{"formula": "Sn3TeSe5", "sg": "R3, #146", "xc": "r2SCAN+D3(BJ)", "formation enthalpy [eV/atom]": -0.38}
{"formula": "Ti6CrMn5", "sg": "Cmmm, #65", "xc": "MACE-MPA-0 (machine-learned potential)", "bulk elastic modulus [GPa]": 158}
{"formula": "Sn2GeSe3", "sg": "C2/m, #12", "case": "C2/m order", "xc": "PET-MAD-S 1.6 (machine-learned potential)", "formation enthalpy [eV/atom]": -0.31}
{"formula": "CsPrCdSe3", "sg": "Cmcm, #63", "case": "-1% biaxial strain in the (001) plane", "xc": "DFT-PBEsol", "remark": "doubtful", "strain energy [meV/atom]": 1.074}
{"formula": "CrRuP", "sg": "Pnma, #62", "case": "+0.8% biaxial strain in the (001) plane", "xc": "DFT-HSE06", "calculated energy band gap [eV]": 0.27}
{"formula": "Na3MoO4", "sg": "I-42m, #121", "case": "on the lattice of Na3CrO4", "xc": "TM", "DOS near E_F (about ±0.2 eV) [states/eV per atom]": 0.161, "degree of spin polarisation around E_F [%]": 81.72, "max. atomic spin moment m_s [μB]": 0.658}
{"formula": "MnRh3O8", "sg": "R-3m, #166", "xc": "LDA (VWN)", "net magnetization [μ_B/atom]": 0.17}
{"formula": "Mg3Nb2Se8", "sg": "C2/m", "xc": "DFT-HSE06", "D_calc [g/cc]": 4.457, "mean nearest-neighbour distance [Å]": 2.466, "a-axis length [Å]": 13.25, "unit-cell parameter b [Å]": 7.898, "c lattice constant [Å]": 6.740, "β angle of the conventional unit cell [°]": 109.8}
{"formula": "MnCo2Ni9", "sg": "P4/mmm, #123", "case": "at 4 GPa", "xc": "AM05", "calculated energy band gap [eV]": 0.00}
{"formula": "USn", "sg": "R-3m, #166", "case": "+0.8% uniaxial strain along [0001]", "xc": "DFT-PBEsol", "atomic volume [Å³/atom]": 22.8}
{"formula": "Cu2ZnSiS2Se2", "sg": "Fmm2, #42", "xc": "DFT (LDA)", "calculated direct band gap [eV]": 0.651}
{"formula": "Cs4IrS4", "sg": "C2/m, #12", "xc": "r2SCAN+D3(BJ)", "remark": "not the ground state", "atomic volume [Å³/atom]": 34.8}
{"formula": "B20 NiSi", "sg": "P213, #198", "case": "+4.5% shear strain between [001] and [110]", "xc": "DFT-r2SCAN", "calculated energy band gap [eV]": 0.00, "measured": "unstrained NiSi (Pnma): band gap = 0 eV (a metal, no gap)"}
{"formula": "AuIn3As2Se2", "sg": "P-4m2, #115", "xc": "DFT-PBEsol", "D_calc [g/cc]": 6.360, "mean nearest-neighbour distance [Å]": 2.608, "a-axis length [Å]": 4.292, "c lattice constant [Å]": 12.04, "average distance from the Au site to its 4 nearest neighbors [Å]": 2.575}
{"formula": "Cr3Ge", "sg": "Fm-3m, #225", "xc": "DFT-PBEsol", "a-axis length [Å]": 5.756, "D_calc [g/cc]": 7.964, "mean nearest-neighbour distance [Å]": 2.492, "shortest Ge–X distance (X in the first shell) [Å]": 2.492, "maximum first-shell Ge–neighbour separation r_max [Å]": 2.492, "measured": "Cr3Ge (cubic, Pm-3n): density = 7.28 g/cm³"}
{"formula": "C4H12CdI2N4S4", "sg": "Fdd2", "xc": "r2SCAN+D3(BJ)", "electron effective mass m* [m₀]": 1.97}